Crystal & Space group & System & Theory & Result & observed \\
\hline
β-Al2TiO5 & Cmcm & - & HISS & calculated E$_{g}$ 5.72 eV & - \\
NbSn$_{3}$S$_{2}$Se$_{6}$ & No. 10 & - & r2SCAN+rVV10 & DOS within ~0.4 eV of E$_{F}$ 0.223 states/eV per atom & - \\
La$_{2}$Pt$_{8}$NiPd & No. 194 & - & MACE-MPA-0 (machine-learned potential) & aggregate shear-wave velocity V$_{S}$ 2.070 km s⁻¹; Debye temperature from elastic constants 260.7 K & - \\
Pb2Sc2O5 & C2/m & - & r2SCAN+rVV10 & calculated E$_{g}$ 2.42 eV & - \\
TaWNb$_{2}$Si$_{4}$As$_{4}$ & No. 107 & - & PET-OMat-S (machine-learned potential) & Hill-averaged shear modulus G$_{H}$ 97.33 GPa; Young's modulus E in the Hill approximation 242.0 GPa; elastic tensor component C$_{11}$ 329.1 GPa; elastic tensor component C$_{12}$ 43.64 GPa; elastic tensor component C$_{13}$ 96.14 GPa; elastic tensor component C$_{33}$ 282.5 GPa & - \\
MgZr$_{3}$N$_{4}$ & No. 221 & - & HSE & lowest zone-centre optic mode frequency (negative when imaginary) 194.6 cm⁻¹ & - \\
Rn & No. 225 & starting from cubic close packing & r2SCAN+D3(BJ) & ν$_{VRH}$ 0.250 & - \\
CuGeP2 & Ama2 & - & r²SCAN & ΔE$_{f}$ -0.08 eV atom⁻¹ & - \\
MnPd$_{5}$Si & No. 123 & - & GGA-PBEsol & lowest zone-centre optic mode frequency (negative when imaginary) 94.91 cm⁻¹ & - \\
Sr$_{2}$TaNO$_{3}$ & No. 71 & - & BEEF-vdW & hole effective mass (harmonic mean over directions) 0.368 m_e & - \\
molybdenum trisulfide & No. 62 & -1.2% (001) biaxial strain & rev-vdW-DF2 & hole effective mass (harmonic mean over directions) 0.796 m_e; E(ε) − E(0) 1.420 meV atom⁻¹; average in-plane stress (σ$_{xx}$ + σ$_{yy}$)/2 (tensile > 0) -0.685 GPa & - \\
baddeleyite-type TaNO & - & at p = 15 GPa & HSE & length of lattice vector a 4.873 Å; length of lattice vector b 4.973 Å; length of lattice vector c 5.082 Å; mass per unit volume 11.53 g/cm³; mean nearest-neighbor separation 1.997 Å; shortest Ta–neighbor distance in the first coordination shell 1.985 Å & TaNO (baddeleyite (monoclinic), P21/c): a = 4.967, b = 5.035, c = 5.183 Å (300 K, powder XRD, on the paper's own axes) \\